First-principles data

r2SCAN+D4 run on GeSiSb (R-3m, no. 166) finished: computed min. direct gap = 0.70 eV
rev-vdW-DF2 run on HfSe2 (R-3m) finished: computed min. direct gap = 1.34 eV [experiment: HfSe2 (1T, P-3m1): smallest direct gap 2.02 eV (reflectivity)]
HSE06 hybrid DFT run on LaPaO4 (I41/amd) finished: computed min. direct gap = 4.65 eV, bandgap calculated with spin–orbit coupling (SOC) = 4.56 eV, ρ_calc = 8.68 g/cm3, energy relative to competing phases = 39 meV per atom
HSE06 hybrid DFT run on Cu2HgSiTe4 (Pmn2_1, no. 31) finished: computed min. direct gap = 0.93 eV
HSE06 hybrid DFT run on Ba3CoN3 (P6_3/m, no. 176) finished: computed min. direct gap = 0.39 eV
HSE06 hybrid DFT run on Cu2SiTe2Se (Cmc2_1, no. 36) finished: computed min. direct gap = 1.20 eV
HSE06 hybrid DFT run on Zn2AuAlTe4 (I-42m, no. 121) finished: computed min. direct gap = 1.75 eV
HSE06 hybrid DFT run on RbNbS2 (P-6m2, no. 187) finished: computed min. direct gap = 1.40 eV
HSEsol run on KUS3 (Pnma, no. 62) finished: computed min. direct gap = 1.82 eV, bandgap calculated with spin–orbit coupling (SOC) = 1.45 eV, ρ_calc = 4.73 g/cm3, energy relative to competing phases = 57 meV per atom
r2SCAN meta-GGA run on CuAuAs2Te2 (Cc, no. 9) finished: computed min. direct gap = 0.72 eV
HSE06 hybrid DFT run on Ag2ZnSiTe4 (I-4, no. 82) finished: computed min. direct gap = 1.53 eV
HSE06 hybrid DFT run on Y4CoGa3W4O24 (P1) finished: computed min. direct gap = 3.78 eV, bandgap calculated with spin–orbit coupling (SOC) = 3.71 eV
r2SCANh run on Zn2Ge2AsP3 (C2, no. 5) finished: computed min. direct gap = 2.00 eV, bandgap calculated with spin–orbit coupling (SOC) = 1.81 eV, ρ_calc = 4.51 g/cm3, energy relative to competing phases = 4 meV per atom
HSE06 hybrid DFT run on Be2Zn7As6 (P21) finished: computed min. direct gap = 0.68 eV
HSE06 hybrid DFT run on Li6BeO4 (Pmmn, no. 59) finished: computed min. direct gap = 7.04 eV
PBE0 run on Sr2LaTa3O11 (Pn-3, no. 201) finished: computed min. direct gap = 2.69 eV, bandgap calculated with spin–orbit coupling (SOC) = 2.69 eV, ρ_calc = 7.33 g/cm3, energy relative to competing phases = 172 meV per atom